Simulation summary

Q: What does HSE06+D3(BJ) give for monoclinic NbSn2Te4Se2 (C2/m)?
A: The computed E_gap is 0.00 eV.

Task: estimate the optB88-vdW result for a neutral Ge-on-Sn antisite defect (Ge_Sn) (next to 2 Ge and 2 Si) in orthorhombic SnGe2Si4 (Imm2) (28-atom supercell, elemental reference states) (remark: doubtful: it includes the strain energy of another functional's geometry).
Answer: formation energy E_f -0.52 eV

Task: estimate the HSE03 result for a (100) slab of tetragonal SrCu2SiS4 (I-42m) (thickness t = 12.3 Å).
Answer: computed E_gap 2.40 eV
Experimentally, bulk SrCu2SiS4 (trigonal) has a band gap of 3.04 eV.

Task: estimate the r2SCAN+rVV10 result for the (11-20) surface of CoAuIn3 (P3m1) (6.7 Å film).
Answer: near-Fermi-level density of states (DOS, window half-width ≈ 0.2 eV) 0.596 states/eV per atom

Task: estimate the r2SCAN meta-GGA result for cubic NaBa2RuO6 (Fm-3m).
Answer: lattice parameter along the a axis 8.248 Å, volumetric mass density 5.857 g/cm³, nearest-neighbor distance averaged over all atoms 2.123 Å and minimum distance between any two atoms 1.878 Å

Q: What does r2SCAN meta-GGA give for a (010) slab of monoclinic Cs2SnZn2Te4 (C2/m) (thickness t = 4.5 Å)?
A: The surface energy is 0.20 J/m².

Task: estimate the r2SCAN+SOC result for Hf incorporated on the Mo sublattice (Hf_Mo) in A15 Mo3Ge (substituted fraction x = 1/24).
Answer: near-Fermi-level density of states (DOS, window half-width ≈ 0.4 eV) 0.472 states/eV per atom

Q: What does DFT (PBEsol) give for orthorhombic LuScMn2Ru2Si4 (C222)?
A: The mixing energy relative to ScMnRuSi2 and LuMnRuSi2 in the I-4m2 structure is 1.098 meV per atom, the Hill-averaged Poisson ratio is 0.298, the longitudinal sound velocity vl (polycrystalline) is 6.103 km/s, the vt (polycrystal) is 3.275 km/s and the Debye temperature derived from elastic moduli is 439.9 K.

Task: estimate the PET-OMat-S (machine-learned potential) result for Cd incorporated on the Al sublattice (Cd_Al) in Heusler TiCu2Al (substituted fraction x = 1/8).
Answer: substitutional energy 1.00 eV

Task: estimate the r2SCAN meta-GGA result for trigonal CsRb3Na2As2 (P3m1).
Answer: electron band mass 0.15 m_0

Q: What does r2SCAN meta-GGA give for Ag incorporated on the Cu sublattice (Ag_Cu) in tetragonal ZrCuGe (P4/nmm) (substituted fraction x = 1/8)?
A: The lattice parameter along the a axis is 3.824 Å, the c-axis length is 6.793 Å, the average distance from the impurity site to the 12 nearest atoms is 2.790 Å and the volumetric strain based on volume per atom is 1.699 %.

Task: estimate the HSE06 hybrid DFT result for a slab cut parallel to the (010) plane of FeCo5 (thickness ≈ 10 Å).
Answer: computed E_gap 0.00 eV

Q: What does v2-sregTM give for As substituting for Ga in MgPt5Ga (P4/mmm) (1 in 4)?
A: The near-Fermi-level density of states (DOS, window half-width ≈ 0.4 eV) is 0.693 states/eV per atom.

Q: What does r2SCAN meta-GGA give for monoclinic CrP4 (chromium tetraphosphide) (C2/c)?
A: The lattice parameter along the a axis is 5.180 Å, the b-axis lattice constant is 10.71 Å, the c-axis length is 5.726 Å, the volumetric mass density is 3.926 g/cm³, the nearest-neighbor distance averaged over all atoms is 2.218 Å and the conventional unit cell angle β is 110.5 °.
In experiments on CrP4 (C2/c), a = 5.192, b = 10.761, c = 5.77 Å (powder X-ray diffraction, on the paper's own axes).

Q: What does SOGGA give for a slab cut parallel to the (110) plane of TiTaWAl (thickness ≈ 12 Å)?
A: The near-Fermi-level density of states (DOS, window half-width ≈ 0.2 eV) is 0.780 states/eV per atom.

Q: What does DFT-LDA give for monoclinic Ir2Sb2TeS (P21) (remark: doubtful: it includes the strain energy of another functional's geometry)?
A: The mixing energy relative to IrSbTe and IrSbS in the P213 structure is 77.58 meV per atom.

Q: What does PET-MAD-S 1.6 (machine-learned potential) give for Pd8AuIn2 (C2/m)?
A: The isotropic shear modulus μ (Hill approximation) is 43.04 GPa, the modulus of elasticity (Hill average) is 117.1 GPa, the Hill-averaged Poisson ratio is 0.361, the longitudinal sound velocity vl (polycrystalline) is 4.050 km/s, the vt (polycrystal) is 1.890 km/s and the Debye temperature derived from elastic moduli is 251.4 K.

Q: What does PBEsol+DMFT give for tetragonal Ti5Mn4Ru (P4/mmm)?
A: The highest long-lived on-site d-electron moment in the paramagnetic (PM) phase is 0.787 μB, the largest unscreened (instantaneous) d-shell local moment is 2.134 μB and the effective mass enhancement is 1.562.

Task: estimate the DFT (PBEsol) result for a 2D slab of HfVS2TeSe.
Answer: net magnetization 0.19 μB/atom

Task: estimate the PET-OMat-S (machine-learned potential) result for Ta3Nb2Ge (Cmmm).
Answer: vt (polycrystal) 2.071 km/s and Debye temperature derived from elastic moduli 266.3 K

Q: What does AM05 give for the neutral La vacancy (V_La) in tetragonal MgLa2Si2 (P4/mbm) (30-atom supercell, elemental reference states) (remark: doubtful: it includes the strain energy of another functional's geometry)?
A: The formation energy E_f is 4.32 eV.

Q: What does optB88-vdW give for a (110) slab of CrB-type YGe (Cmcm) (thickness t = 15.8 Å)?
A: The work function Φ is 2.64 eV.

Task: estimate the optB86b-vdW result for Cd incorporated on the Ge sublattice (Cd_Ge) in tetragonal GeS2 (germanium disulfide) (I-42d) (substituted fraction x = 1/10) (remark: doubtful: it includes the strain energy of another functional's geometry).
Answer: substitutional energy 2.12 eV

Q: What does HSE06 hybrid DFT give for a (010) slab of orthorhombic La3Pt2NiZnSn2 (Amm2) (thickness t = 6.5 Å)?
A: The computed E_gap is 0.00 eV.